When InGaScAlO6 in R3 (-1% uniaxial strain along [0001]) is calculated with mBJ, the theoretical E_g^dir is 5.065 eV.
When Pt2ReGa in Fm-3m is calculated with WC, the E_form is 0.2 eV/atom.
When ordered Cd0.5Hg0.5Se in R3m is calculated with PET-OMat-S (machine-learned potential), the volume per atom is 30 A^3/atom.
We ran GFN1-xTB (tight binding) on ordered Hf0.25Ti0.75O2 in C222 (+2.25% [100] uniaxial strain) and found that its volume per atom is 11 A^3/atom.
We ran PET-OMat-S+D3(BJ) (machine-learned potential) on HfZr3Se8 in P-3m1 (+1.6% biaxial strain in the (0001) plane, other dimensions held) (remark: without LO-TO splitting) and found that its highest-frequency Γ mode without LO–TO splitting is 246 cm⁻¹.
We ran DFT (LDA) on Na2AlBC2 in P-6m2 (under 2 GPa pressure) (remark: doubtful; without LO-TO splitting) and found that its highest-frequency Γ mode without LO–TO splitting is 1012 cm⁻¹.
We ran DFT-PBEsol on CdB2TiO6 in R-3 and found that its harmonic mean of the directional hole effective masses is 1.082 mₑ.
When ZrTaC2 in R-3m (applied [0001]–[1-100] shear of +2.4%) is calculated with DFT-PBE, the mean nearest-neighbor separation is 2.247 Å, the minimum distance from Zr to its nearest neighbors is 2.302 Å and the longest Zr bond length in the first coordination shell is 2.345 Å.
We ran DFT-PBEsol on GaSbP6 in R3m and found that its volume per atom is 19 A^3/atom.
When ordered Ge0.5Si0.5N in R3m (-1% (0001) biaxial strain) is calculated with MACE-MPA-0+D3(BJ) (machine-learned potential), the volume per atom is 13 A^3/atom.
When LiPF6 in R-3 (+1% (0001) biaxial strain) is calculated with DFT-PBE, the lattice strain perpendicular to the (0001) planes is -0.450 %.
We ran DFT (r2SCAN) on a 2D sheet of Sn2CO2 (in-plane ε_xx = ε_yy = +1.5%) and found that its electron affinity is 5.9 eV.
When MgZn3O4 in P-4m2 (+3% uniaxial strain along [110]) is calculated with rigid-ion Morse (force field), the volume per atom is 12 A^3/atom.
When cubic KBH4 in F-43m (+1% [110] uniaxial strain) is calculated with GW (G0W0@PBE), the theoretical E_g^dir is 9.585 eV.
When ordered In0.5Ga0.5AlO3 in R3 is calculated with WC, the harmonic mean of the directional hole effective masses is 1.721 mₑ.
We ran r2SCAN+rVV10 on In2S3 in R-3m (+1.5% (0001) biaxial strain) and found that its wavenumber of the lowest-lying optical phonon at the Brillouin zone centre (negative if imaginary) is -94.01 cm⁻¹.
We ran r2SCAN+rVV10 on CuGaAl in Fmmm and found that its near-Fermi-level density of states (DOS, window half-width ≈ 0.2 eV) is 0.318 states/eV per atom.
We ran optB88-vdW on WMoSSe3 in Cm (-2.4% biaxial strain in the (100) plane) and found that its theoretical band gap is 0.9 eV.
When α-quartz BeF2 is calculated with SevenNet-l3i5 (machine-learned potential), the E_form is -3.3 eV/atom. In the lab, it shows a formation enthalpy of -1026.8 kJ/mol, or -3.5474 eV/atom (quartz type, 298 K).
When YHg in Pm-3m is calculated with optB88-vdW, the average v_F is 3.147 10⁵ m/s.
When Al2Se3 in R3 (+0.75% (0001) biaxial strain) is calculated with DFT (r2SCAN), the volume per atom is 25 A^3/atom. Measurements on unstrained Al2Se3 (Cc) find a volume of 24.63 Å³/atom (diffraction).
When a 2D sheet of ordered W0.25Mo0.75S0.25Se1.75 is calculated with PBE+SOC (remark: doubtful), the electron affinity is 4.0 eV.
We ran DFT-PBE on ordered Cd0.5Zn0.5O in R3m (+1% (11-20) biaxial strain) and found that its lattice strain perpendicular to the (11-20) planes is -1.076 %.
When LuTaO4 in C2 is calculated with DFT (r2SCAN), the theoretical band gap is 3.3 eV.